crystal; symmetry; system; theory; theoretical band gap [eV]; experiment
zirconium nitride bromide (ZrNBr); -; nanosheet, -1% equibiaxial in-plane strain; HSE06@PBE; 3.25; -
Ag2S; Cmcm; -2.4% biaxial strain in the (001) plane, other dimensions held; HSE06@PBE; 2.14; unstrained Ag2S (P21/c): band gap 1.14 eV
rhombohedral barium titanate; -; +0.8% axial strain in the [0001] direction; DFT-PBEsol; 2.34; unstrained BaTiO3 (perovskite, P4mm): band gap 3.3 eV (approximate)
PbGe2C; P-6m2; -; AM05; 0.00; -
La2ScAlO6; #123; pressure: 3 GPa; hybrid DFT (HSE06); 4.38; -
GeZrO3; #87; pressure: 0.5 GPa; HSE06@PBE; 2.95; -
InAlPAs; #160; -; GW (G₀W₀@PBE); 1.99; -
WSnS2Te2; #44; (100) biaxial strain, ε = +1%; DFT-PBE; 0.00; -
Ga3AlP4; #38; (001) biaxial strain, ε = +2%; PBE0@PBE; 2.80; -
BST50 (BaSrTi2O6); #8; -; GW (G₀W₀@PBE); 3.55; Ba0.5Sr0.5TiO3 (alloy, Pm-3m): optical gap 3.2 eV (film, spin-coated at 8000 rpm on Si(100), annealed 850 C, reflectance Tauc plot)
cubic BaCl2; Fm-3m; -0.75% uniaxial strain along [001]; GW (G₀W₀@PBE); 7.66; -
CsInCl4; #137; (001) biaxial strain, ε = -0.75%; HSE06@PBE; 5.21; -
barium orthostannate (Ba2SnO4); #62; -; PBE0@PBE; 5.27; -
LaYSc2O6; #156; -; LAK; 3.86; -
MgGeSn2N4; #82; -; DFT (r2SCAN); 0.00; -
CuPt-ordered GaAlAs2; #160; -2.25% axial strain in the [0001] direction; GW (G₀W₀@PBEsol); 1.59; -
Sn3Si4C3Ge4; #160; -; DFT (LDA); 0.00; -
AgCu3Ni2Sn2; #25; +1.5% axial strain in the [100] direction; DFT (r2SCAN); 0.00; -
zinc blende boron phosphide; #216; -; GLLB-SC; 1.85; band gap 2.0 eV (300 K)
TlAlPAs; #160; -; DFT (r2SCAN); 0.32; -
Ba2F2ClI; #99; -1% axial strain in the [110] direction; HSE06@PBE; 5.44; -
Sr2ScS3F; #107; pressure: 4.5 GPa; hybrid DFT (HSE06); 2.76; -
SnGeSi2O8; P2/m; -; GW (G₀W₀@PBEsol); 4.23; -
β-tellurium trioxide; -; -; PBE0@PBE; 3.10; band gap 3.1 eV (reanalysis of a published diffuse reflectance spectrum)